According to LDA, Pt3 Rh1 (Fmmm) has a density of electronic states g(E) within roughly 0.4 eV on either side of the Fermi level of 1.599 states/eV per atom.
According to MS-B86bl, neutral hydrogen in an interstitial position (H_i) in C4 Mo1 Ta1 Zr2 (P1) (32-atom cell, chemical potentials of the pure elements) (remark: doubtful: it includes the strain energy of another functional's geometry) has an E_f of 1.08 eV.
According to PET-MAD-S 1.6+D3(BJ) (machine-learned potential), InS (R-3m) has a mean atomic volume of 26.3 Å^3/atom. Experiment gives InS (Pnnm) a volume of 23.29 Å³/atom (diffraction).
According to BEEF-vdW, Mg2YGa4 (C2/c) (remark: doubtful: it includes the strain energy of another functional's geometry) has a formation energy of -0.31 eV atom⁻¹.
According to SCAN+rVV10, a (110) film of K2CuO2 (about 11 Å thick (on the ordered crystal's own axes)) has an ionisation energy of 3.75 eV.
At the SG4 level, BaZn2AlGe (C2) shows a density of electronic states g(E) within roughly 0.4 eV on either side of the Fermi level of 0.319 states/eV per atom.
According to rev-vdW-DF2, an indium dopant on a bismuth site (InBi) in Bi1 Ni1 Te1 (P3m1) (site fraction 1/9) has a density of electronic states g(E) within roughly 0.4 eV on either side of the Fermi level of 0.531 states/eV per atom.
At the r2SCAN level, neutral interstitial iridium (Ir_i) in Ge4 Ir1 Rh3 (Pm) (32 atoms per supercell) shows a maximum host-atom displacement of 0.350 Å.
According to r2SCAN, a neutral Si vacancy (site 1 of 3) in SiGe (P63mc) (36-atom cell) (remark: doubtful: the moment doesn't fit the electron count, so bands are partly filled on this k-mesh) has a cell spin magnetic moment of 1.087 μB and a highest spin magnetic moment among all atomic sites of 0.250 μB.
At the r2SCAN level, Cu substituting for Si in Co2Si (Pnma) (1 in 8) shows an a of 4.848 Å, a lattice constant b of 3.723 Å, a cell length c of 7.015 Å, an average nearest-neighbor distance at the 10-coordinate dopant site of 2.424 Å and a change in average atomic volume of 1.102 %.
According to MS-PBEl, Co2 Cu1 Hf4 Rh1 (P4/mmm) has a near-EF spin polarization of 17.02 % and a highest spin magnetic moment among all atomic sites of 1.496 μB.
According to r2SCAN, Al3 Cr1 (0001) (P63/mmc) (6.8 Å slab) has a net spin moment of 0.84 μ_B/atom.
At the HSE06 level, Ca4Mg2Pd5AuAs8 (Amm2) (close pair) shows a density of electronic states g(E) within roughly 0.4 eV on either side of the Fermi level of 0.299 states/eV per atom.
According to MACE-MPA-0 (machine-learned potential), Si substituting for Ga in Ta10Ga6C (P-31m) (1 in 12) has an energy of substitution of -0.73 eV.
According to PBEsol, Ca1 Nb2 O8 Zr1 (I-4m2) has a harmonic mean of the directional hole effective masses of 1.608 m0, a shear modulus (VRH average) of 40.83 GPa, an isotropic Young's modulus in the Voigt–Reuss–Hill (VRH) scheme of 111.7 GPa, a single-crystal elastic constant C11 of 237.7 GPa, a single-crystal elastic constant C12 of 73.19 GPa and a single-crystal elastic constant C13 of 90.27 GPa.
At the HSE03 level, As2 Ba1 Fe1 Mn1 (1 0 0) (I-4m2) (5.9 Å slab) shows a WF of 3.33 eV.